Calculated properties

We ran r²SCAN+rVV10 on AuIn31Sb32 in P-43m and found that its modulus of rigidity is 16 GPa and its tensile modulus is 44 GPa.
When tetragonal MgInAlTe4 in I-4, tetragonal is calculated with r²SCAN+rVV10, the density is 4.79 g cm⁻³, the E_compound − E_competing phases is -2 meV/atom and the E_coh is 3.25 eV/atom.
When orthorhombic CaAuIn in Pnma, orthorhombic is calculated with DFT (r2SCAN), the modulus of rigidity is 24 GPa and the tensile modulus is 64 GPa.
We ran DFT (r2SCAN) on δ-Ni2Al3 and found that its resistivity ρ at 300 K is 5.0 micro-ohm cm.
We ran hybrid DFT (HSE06) on Gd3YO6 in R-3 and found that its calculated E_gap is 5.55 eV.
When Mg24Zn8Te31S in R3m is calculated with HSEsol, the E_f is -0.91 eV/atom.
When tetragonal K4HfTe4 in P4_2/nmc, tetragonal is calculated with r²SCAN+rVV10, the net magnetic moment μ is 0.00 μ_B/atom.
When cryolite-type sodium hexafluoronickelate(III) is calculated with DFT (r2SCAN), the volume per atom is 12.0 Å^3/atom. In experiments on it, the volume is 12.11 Å³/atom (diffraction).
When tetragonal Ba2MgAl7 in P-4m2, tetragonal (pair: Al Mg) is calculated with PET-MAD, in a cluster expansion on structures that the potential relaxed and DFT didn't, the ordering energy ΔE_ord (CE trained on ML potential energies) is 10 meV/atom.
When tetragonal NaTbO2 in I4_1/amd, tetragonal is calculated with hybrid DFT (HSE06) (remark: 4f levels left out), the calculated E_gap is 5.67 eV.
We ran r²SCAN, against HSE06's band edges on Cu on Sc's site in Sc2Ti2O7 in C2/m and found that its donor depth below Ec is 4.23 eV, its energy depth of the deepest Cu-related level is 2.02 eV and its acceptor transition level relative to the valence band maximum is 2.02 eV.
We ran DFT (r2SCAN) on BaCa7Nb8O24(O2)4 in P1 and found that its K0 is 98 GPa.